First-principles data

MoWS4, two-dimensional structure, uniaxially strained in-plane by +4.5%, normal to a shortest lattice vector
functional: HSEsol
theoretical lowest direct band-gap energy E_dir: 2.047 eV

Na6CSe (P-6m2, no. 187)
functional: DFT-PBE
D(E) averaged from about 0.2 eV below to about 0.2 eV above E_F: 0.215 states/eV per atom

Cu2AlGaS4 (P-3m1, no. 164)
functional: DFT-PBE
V/N: 19.4 A^3/atom

VMoN2 (P-6m2, no. 187), +2% (0001) biaxial strain
functional: DFT-r2SCAN
D(E) averaged from about 0.2 eV below to about 0.2 eV above E_F: 0.586 states/eV per atom
E_strained − E_unstrained: 14.91 meV/atom
half-trace of the in-plane stress tensor (compression negative): 12.50 GPa

wurtzite GaAs (P63mc), +1.5% uniaxial strain along [0001]
functional: GFN1-xTB (tight binding)
V/N: 24.3 A^3/atom
lab value: unstrained GaAs (F-43m): volume 22.59 Å³/atom (diffraction)

KFe2S6 (Fd-3m), on the lattice of KOs2S6
functional: DFT-PBE
net magnetization: 0.53 Bohr magnetons per atom

SnSiO4 (P21, no. 4)
functional: DFT-PBEsol
Sn-site bond length averaged over the 4 nearest neighbours: 2.012 Å

CrTiCN (Cm, no. 8), +1.2% strain applied along the [010] axis
functional: LAK
D(E) averaged from about 0.4 eV below to about 0.4 eV above E_F: 0.094 states/eV per atom
maximum spin magnetic moment on a single atom: 2.588 μ_B
E_strained − E_unstrained: 2.159 meV/atom
uniaxial stress σ (positive in tension): 5.730 GPa

Cr2SeTe (Pmn21, no. 31), +0.8% strain applied along the [100] axis
functional: MACE-MPA-0 (machine-learned potential)
remark: doubtful
V/N: 21.4 A^3/atom

NiHgF3 (Pm-3m, no. 221)
functional: DFT-PBE
formation energy from the elements: -1.30 eV/atom

ZrTiO4 (Cmmm), -1.6% biaxial strain in the (100) plane
functional: DFT-PBEsol
frequency of the lowest Γ-point optical mode (negative values denote imaginary frequencies): -60.03 cm^-1

Sc3Al2N5 (R-3m)
functional: DFT-PBEsol
theoretical E_g: 0.20 eV

SnGe3Se4 (Pm, no. 6), -1.5% (001) biaxial strain
functional: rev-vdW-DF2
remark: doubtful: the gap is so narrow that the bands may be inverted
hole conductivity effective mass (directional harmonic mean): 0.307 mₑ

Al4TeSeS2 (Pm, no. 6)
functional: DFT-PBEsol
theoretical lowest direct band-gap energy E_dir: 1.586 eV

Suzuki-type Li6MgCl8 (Fm-3m, no. 225)
functional: DFT-PBEsol
effective mass of electrons: 0.42 mₑ

wurtzite GaP (P63mc)
functional: DFT (LDA)
shear modulus (VRH average): 52.23 GPa
Hill Young's modulus E_H: 131.8 GPa
C11: 168.7 GPa
C12: 61.40 GPa
C13: 43.30 GPa
lab value: GaP (F-43m): shear modulus 56.5 GPa, Young's modulus 140 GPa

MnZnS2 (Cm, no. 8), -2% (010) biaxial strain
functional: DFT-PBEsol
V/N: 19.1 A^3/atom

CuAu-ordered InGaSb2
functional: PBE0
remark: doubtful: the run may have ended in a false, metastable or unconverged electronic or spin state
theoretical E_g: 0.38 eV
lab value: Ga0.5In0.5Sb (alloy, F-43m): band gap 0.34 eV

SnSi2CGe2 (P3m1, no. 156), at 4 GPa
functional: DFT (LDA)
V/N: 16.7 A^3/atom

MgAu3 (Pm-3m, no. 221)
functional: EAM (force field)
V/N: 17.6 A^3/atom
lab value: MgAu3 (Cmcm): volume 16.92 Å³/atom (diffraction)

SrAl2HfO6 (P4/mmm, no. 123)
functional: HSE03
theoretical lowest direct band-gap energy E_dir: 3.976 eV

MnSe (R-3m, no. 166), at 2 GPa
functional: BLYP
maximum spin magnetic moment on a single atom: 4.128 μ_B

Cs2TiCl3Br3 (R3m, no. 160), at 3 GPa
functional: PET-OMAD-S (machine-learned potential)
V/N: 27.0 A^3/atom

Zr3HfO8 (P-4m2, no. 115), +1% (001) biaxial strain
functional: PET-OMat-S (machine-learned potential)
E_strained − E_unstrained: 3.813 meV/atom
half-trace of the in-plane stress tensor (compression negative): 5.231 GPa

anhydrite (CaSO4) (Cmcm), +0.5% biaxial strain in the (100) plane
functional: DFT-PBEsol
frequency of the lowest Γ-point optical mode (negative values denote imaginary frequencies): 60.65 cm^-1
average high-frequency dielectric constant: 2.734
long-wavelength index of refraction (isotropic average): 1.653
lab value: unstrained CaSO4 (Cmcm): refractive index 1.576 (at 589 nm); unstrained CaSO4 (anhydrite, Cmcm): electronic permittivity 2.5 (polycrystal, optical frequencies)

SnVS2Te2 (P-6m2, no. 187)
functional: optB86b-vdW
net magnetization: 0.14 Bohr magnetons per atom

Cd4SSeTe2 (P3m1, no. 156), ordered P3m1 structure with 20% unlike-atom pairs
functional: DFT-PBE
a: 4.487 Å
unit-cell parameter c: 14.66 Å
density: 5.300 g/cm^3
mean nearest-neighbour (NN) spacing: 2.708 Å

Al3PAsSb (Imm2, no. 44)
functional: PET-MAD-S 1.6 (machine-learned potential)
Debye temperature from elastic wave velocities: 369.2 K

GdNi5 (P6/mmm, no. 191), -3% strain applied along the [11-20] axis
functional: DFT-PBEsol
D(E) averaged from about 0.2 eV below to about 0.2 eV above E_F: 1.097 states/eV per atom
spin polarization around the Fermi energy: -12.80 %
maximum spin magnetic moment on a single atom: 6.861 μ_B
E_strained − E_unstrained: 7.482 meV/atom
uniaxial stress σ (positive in tension): -6.148 GPa

t-HfO2, +0.75% (001) biaxial strain
functional: DFT (LDA)
frequency of the lowest Γ-point optical mode (negative values denote imaginary frequencies): 101.2 cm^-1
average high-frequency dielectric constant: 5.174
lab value: unstrained HfO2 (phase not stated): electronic permittivity 4 (from refractive index squared)

WNb3 (R-3m, no. 166), using the WMo3 cell parameters
functional: DFT-r2SCAN
D(E) averaged from about 0.2 eV below to about 0.2 eV above E_F: 0.950 states/eV per atom
average v_F: 6.453 10⁵ m/s

LaYCr2O6 (R3, no. 146), at 5 GPa
functional: RPBE
net magnetization: 0.00 Bohr magnetons per atom